We ran LDA on MnFeCo2 in P4mm (remark: doubtful) and found that its density of states within about 0.2 eV of the Fermi level is 1.555 states/eV per atom, its mean Fermi velocity is 2.592 10⁵ m/s, its spin polarisation near the Fermi level is -15.54 % and its largest spin moment on one atom is 1.333 μB. We ran LDA on InAlNSb in P3m1 (+2% uniaxial strain along [0001]) and found that its density of states within about 0.2 eV of the Fermi level is 0.250 states/eV per atom and its uniaxial stress, positive in tension is 2.529 GPa. We ran PBE+D3(BJ) on LiHgB2C2 in P-3m1 (at 8 GPa) and found that its density of states within about 0.2 eV of the Fermi level is 0.239 states/eV per atom. We ran BLYP on CuAl3 in I4/mmm and found that its density of states within about 0.2 eV of the Fermi level is 0.338 states/eV per atom and its mean Fermi velocity is 13.09 10⁵ m/s. When Zn3P2 in Pn-3m is calculated with GGA-PBEsol, the density of states within about 0.2 eV of the Fermi level is 0.130 states/eV per atom. We ran GGA-PBEsol on RuCd2Al in Pm (on the lattice of NiCd2Al) and found that its density of states within about 0.2 eV of the Fermi level is 0.772 states/eV per atom. We ran GGA-PBE on Be5Hf in P6/mmm (under +4.5% shear between [1-100] and [0001]) and found that its density of states within about 0.2 eV of the Fermi level is 0.232 states/eV per atom, its energy relative to the unstrained cell is 10.39 meV/atom and its shear stress is 7.259 GPa. We ran LDA on rock salt ZrN and found that its density of states within about 0.2 eV of the Fermi level is 0.320 states/eV per atom, its mean Fermi velocity is 10.51 10⁵ m/s, its shear modulus (Hill average) is 171.0 GPa, its Young's modulus (Hill average) is 427.5 GPa, its elastic constant C11 is 626.9 GPa and its elastic constant C12 is 114.3 GPa. Experimentally, it has a shear modulus of 157 GPa (cubic rocksalt), a Young's modulus of 510 GPa (fcc), a C11 of 471 GPa (rock salt) and a C12 of 88 GPa (rock salt). We ran GGA-PBEsol on Ta3Nb3Ga2 in Pmm2 (-2% strain applied along the [100] axis) and found that its density of states within about 0.2 eV of the Fermi level is 1.243 states/eV per atom, its energy relative to the unstrained cell is 5.590 meV/atom and its uniaxial stress, positive in tension is -5.604 GPa. When ScCuSi in P-62m is calculated with GGA-PBE, the density of states within about 0.2 eV of the Fermi level is 0.195 states/eV per atom. When TaNbCN in Pmm2 is calculated with rVV10, the density of states within about 0.2 eV of the Fermi level is 0.550 states/eV per atom. When ZrVC2 in R-3m (-2.4% strain applied along the [11-20] axis) is calculated with r²SCAN, the density of states within about 0.2 eV of the Fermi level is 0.428 states/eV per atom and the mean Fermi velocity is 4.196 10⁵ m/s. We ran r²SCAN on Ba2RuMnBi4 in I-4m2 (remark: doubtful) and found that its density of states within about 0.2 eV of the Fermi level is 1.077 states/eV per atom. We ran GGA-PBEsol on ZrTi2N3 in I4/mmm and found that its density of states within about 0.2 eV of the Fermi level is 0.371 states/eV per atom. We ran LDA on Pd in Fm-3m and found that its density of states within about 0.2 eV of the Fermi level is 2.078 states/eV per atom, its mean Fermi velocity is 3.074 10⁵ m/s, its shear modulus (Hill average) is 55.55 GPa, its Young's modulus (Hill average) is 154.1 GPa, its elastic constant C11 is 269.2 GPa and its elastic constant C12 is 206.5 GPa. Measurements on it find a shear modulus of 43 GPa (polycrystal, 298 K, coarse-grained, ultrasonic), a Young's modulus of 117 GPa (99.5% purity), a C11 of 227.1 GPa (single crystal, 300 K) and a C12 of 176.04 GPa (single crystal, 300 K). We ran GGA-PBEsol on PtRu2CoSi4 in Pm and found that its density of states within about 0.2 eV of the Fermi level is 0.296 states/eV per atom, its spin polarisation near the Fermi level is -5.13 % and its largest spin moment on one atom is 0.224 μB. When MgBi2 in Cmcm is calculated with r²SCAN (remark: doubtful), the density of states within about 0.2 eV of the Fermi level is 0.450 states/eV per atom. When SnSi3C2Ge2 in Cm (+2% strain applied along the [100] axis) is calculated with LDA, the density of states within about 0.2 eV of the Fermi level is 0.090 states/eV per atom. We ran GGA-PBE on Ag2Ni3Sn2 in C2/m (+1.5% strain applied along the [010] axis) and found that its density of states within about 0.2 eV of the Fermi level is 0.646 states/eV per atom, its energy relative to the unstrained cell is 0.891 meV/atom and its uniaxial stress, positive in tension is 1.046 GPa. We ran GGA-PBEsol on Pb3HgSTe3 in P3m1 (remark: doubtful) and found that its density of states within about 0.2 eV of the Fermi level is 0.193 states/eV per atom. When Ti3NbB4 in Pm (biaxial ε_∥ = -2.4%, (010) plane) is calculated with GGA-PBE, the density of states within about 0.2 eV of the Fermi level is 0.457 states/eV per atom, the energy relative to the unstrained cell is 21.46 meV/atom and the mean in-plane stress, positive in tension is -13.55 GPa. When NbSF2 in P4/mmm (biaxial ε_∥ = -1.5%, (001) plane) is calculated with GGA-PBE, the density of states within about 0.2 eV of the Fermi level is 0.434 states/eV per atom and the mean Fermi velocity is 5.229 10⁵ m/s. We ran LDA on HfTa2N3 in P-3m1 and found that its density of states within about 0.2 eV of the Fermi level is 0.372 states/eV per atom. We ran PBEsol+SOC on YSe in Fm-3m (in the YTe lattice) and found that its density of states within about 0.2 eV of the Fermi level is 0.711 states/eV per atom and its mean Fermi velocity is 6.348 10⁵ m/s.